First-principles data

Ba2TeCl2 (space group P-3m1, trigonal) by GGA-PBEsol => mean atomic volume 35.6 Å³/atom
A15 V3Ge (space group Pm-3n, cubic) by r2SCAN+D3(BJ) => mean atomic volume 13.0 Å³/atom [measured: volume 13.69 Å³/atom (diffraction)]
Fe3Ge (space group Pm-3n, cubic) by HSE06 => mean atomic volume 12.8 Å³/atom [measured: Fe3Ge (P63/mmc): volume 12.21 Å³/atom (diffraction)]
ω-tantalum by GGA-PBEsol => mean atomic volume 18.0 Å³/atom [measured: Ta (P-421m): volume 18.34 Å³/atom (diffraction)]
In6NP5 (space group Pmm2, orthorhombic) by r²SCAN => mean atomic volume 23.8 Å³/atom
BN (boron nitride) (space group P-6m2, hexagonal), -3% uniaxial deformation along [1-100] by rev-vdW-DF2 => mean atomic volume 8.6 Å³/atom [measured: unstrained BN (F-43m): volume 5.91 Å³/atom (diffraction)]
BeCu2SiSe4 (space group I-42m, tetragonal) by SCAN => mean atomic volume 19.6 Å³/atom
LaNi2Ga (space group R-3m) by vdW-DF2 => mean atomic volume 19.9 Å³/atom
Sc3Pt2Au (space group P4/mmm, tetragonal) by OFR2 => mean atomic volume 18.0 Å³/atom
rock-salt ZrC (space group Fm-3m) by GGA-PBEsol => mean atomic volume 12.7 Å³/atom [measured: volume 12.98 Å³/atom (298 K, diffraction)]
LaY3Fe4C4 (space group I4mm, tetragonal) by GGA-PBEsol => mean atomic volume 14.9 Å³/atom
KNaC2 (space group Pmmn, orthorhombic) by LDA => mean atomic volume 18.2 Å³/atom
Ti3Ir2CoAl3 (space group P-62m, hexagonal) by mBEEF => mean atomic volume 14.4 Å³/atom
MgSnPbTe3 (space group Imm2, orthorhombic) by PET-OMAD-S (machine-learned potential) => mean atomic volume 30.2 Å³/atom
antiperovskite Mg3NSb, 10 GPa by GGA-PBEsol => mean atomic volume 14.8 Å³/atom
D022 TaPd3 (space group I4/mmm, tetragonal), +3.6% uniaxial deformation along [100] by LDA => mean atomic volume 14.6 Å³/atom [measured: unstrained TaPd3 (I4/mmm): volume 15.01 Å³/atom (diffraction)]
NaGeO6I (space group P312, trigonal) by sX-LDA => mean atomic volume 11.5 Å³/atom
YRu2Ga3 (space group P6/mmm, hexagonal) by OFR2 => mean atomic volume 16.7 Å³/atom
YNi2Zn (space group R-3m, rhombohedral) by GGA-PBEsol => mean atomic volume 16.0 Å³/atom
bcc indium by rSCAN => mean atomic volume 26.4 Å³/atom [measured: In (I4/mmm): volume 26.14 Å³/atom (diffraction)]
ZnMoO4 (zinc molybdate) (space group P21/c, monoclinic), under biaxial strain of -1% in the (001) plane by r²SCAN => mean atomic volume 25.9 Å³/atom [measured: unstrained ZnMoO4 (P-1): volume 14.27 Å³/atom (diffraction)]
MgPd2As (space group Fm-3m, cubic) by r²SCAN => mean atomic volume 15.6 Å³/atom
CaTlSCl (space group R3m, rhombohedral) by LDA => mean atomic volume 25.6 Å³/atom
NaSrZnBi (space group Imm2) by PET-OMat-S (machine-learned potential) => mean atomic volume 30.4 Å³/atom
Rb2YbCl4 (space group I4/mmm, tetragonal) by r²SCAN => mean atomic volume 33.5 Å³/atom
CaAg2TiS4 (space group I-4) by OFR2 => mean atomic volume 23.9 Å³/atom
Ga3PAs2 (space group I-4m2), -1.2% biaxial strain in the (001) plane by WC => mean atomic volume 21.9 Å³/atom
Ag4Al (space group Immm, orthorhombic) by SevenNet-l3i5 (machine-learned potential) => mean atomic volume 17.4 Å³/atom
CsRbK2BeAs2 (space group R3m) by GGA-PBEsol => mean atomic volume 36.7 Å³/atom
Pt8NiPd (space group P4/m, tetragonal) by GGA-PBEsol => mean atomic volume 14.6 Å³/atom
Ti3TaNb2W3Al3 (space group Cmm2, orthorhombic) by HSE06 => mean atomic volume 16.4 Å³/atom
AuGeAs (space group P3m1, trigonal) by optB86b-vdW => mean atomic volume 19.5 Å³/atom